Calculated properties

At the r2SCAN meta-GGA level, Pt2NiAgCo8 (P2/m) (+2% strain along [010], no Poisson relaxation) shows a calculated band gap of 0.00 eV.
When NaBiTi2O6 (alloy, R3c) is measured, the band gap is 3.26 eV (diffuse reflectance). According to GGA-PBEsol, NaBiTi2O6 (R3) has a calculated band gap of 2.74 eV.
According to HSE06 hybrid DFT, Cd2Pb2SeTe3 (Fmm2) has a calculated band gap of 1.18 eV.
According to DFT-LDA, CePd2Zn3 (P6/mmm) (lattice parameters set to CeFe2Zn3 values) has a calculated band gap of 0.00 eV.
At the HSE06 hybrid DFT level, Ba2PbScTi2O9 (P-3m1) shows a calculated band gap of 0.00 eV.
At the HSE06 hybrid DFT level, delafossite CuInO2 (R-3m) (+4.5% shear strain between [1-100] and [11-20]) (remark: doubtful: the k-points may have missed a band edge, or a crossing of bands) shows a calculated band gap of 1.69 eV.
At the MGGAC level, C10H7N3 (P-1) shows a calculated band gap of 2.69 eV.
According to HSE06 hybrid DFT, SrMgCu2As2 (P-3m1) has a calculated band gap of 0.42 eV.
According to GGA-PBEsol, KPb2F5 (I4/mmm) has a calculated band gap of 3.83 eV.
Experimentally, MgSc2Se4 (Fd-3m) has an optical gap of 2.3 eV (a weak edge, below a stronger one near 2.8 eV, at 295 K, from a Tauc plot of absorption, on a powder). According to HSE06 hybrid DFT, magnesium scandium selenide (I-4) has a calculated band gap of 3.05 eV.
At the GGA-PBEsol level, Hf3ScBi2 (P-4m2) shows a calculated band gap of 0.00 eV.
According to HISS, ferrous chloride (P21) (remark: not the ground state) has a calculated band gap of 4.67 eV.
At the TASK level, Mo5V3 (Cmmm) (lattice parameters set to Mo5Cr3 values) shows a calculated band gap of 0.00 eV.
According to rVV10, CdSnO2 (Pmm2) (under 8 GPa) has a calculated band gap of 0.34 eV.
Measurements on unstrained Mo3Si (Pm-3n) find a band gap of 0 eV (a metal, no gap). According to r2SCAN meta-GGA, A15 Mo3Si (Pm-3n) (-4.5% uniaxial strain along [001], other dimensions held) has a calculated band gap of 0.00 eV.
According to HSE06 hybrid DFT, La3Zr3Pd8 (R3) has a calculated band gap of 0.00 eV.
According to HSE06 hybrid DFT, SbBSe (R-3m) (ε_biax = +3% in the (0001) plane) has a calculated band gap of 0.00 eV.
At the GGA-PBEsol level, Nb3VPt4Si4 (Pm) shows a calculated band gap of 0.00 eV.
According to HSE06 hybrid DFT, WPd6Ga (P4/mmm) has a calculated band gap of 0.00 eV.
At the HSE06 hybrid DFT level, thortveitite-type scandium pyrogermanate (under 3 GPa) shows a calculated band gap of 6.50 eV.
According to DFT-LDA, Zn4GeSb3 (Pm-3m) (lattice parameters set to Au4GeSb3 values) has a calculated band gap of 0.00 eV.
At the HSE06+D3 level, BiSbSe4 (P-1) shows a calculated band gap of 1.21 eV.
According to QSGW, pyrite-type GeN2 (ε_biax = -0.5% in the (001) plane) has a calculated band gap of 4.76 eV.
According to sX-LDA, CaY2O4 (Fd-3m) (lattice parameters set to CaLa2O4 values) has a calculated band gap of 4.50 eV.
Measurements on Zn2PN3 (Cmc21) find an optical gap of 3.7 eV (at an unstated temperature, by diffuse reflectance spectroscopy, on a powder). According to HSE06 hybrid DFT, wurtzite-derived Zn2PN3 (ε_biax = +2% in the (001) plane) has a calculated band gap of 3.92 eV.
According to HSE06 hybrid DFT, In2Al5As4P3 (R3m) (at 2 GPa) has a calculated band gap of 1.38 eV.
At the GGA-PBEsol level, Sc3Fe2RuSi3 (Amm2) (ε_biax = -1.2% in the (001) plane) shows a calculated band gap of 0.00 eV.
According to DD-r2SCANH, C14H4S12 (P-1) (under 4 GPa) has a calculated band gap of 2.00 eV.
At the GGA-PBEsol level, Ti2NbGe2 (P4/mbm) shows a calculated band gap of 0.00 eV.
According to GGA-PBEsol, In2AlP2Sb (P-3m1) has a calculated band gap of 0.00 eV.
At the WC level, In5Ga3Te8 (Pm) shows a calculated band gap of 0.00 eV.
At the GGA-PBEsol level, V6TeSe (P3) (under 3 GPa) shows a calculated band gap of 0.00 eV.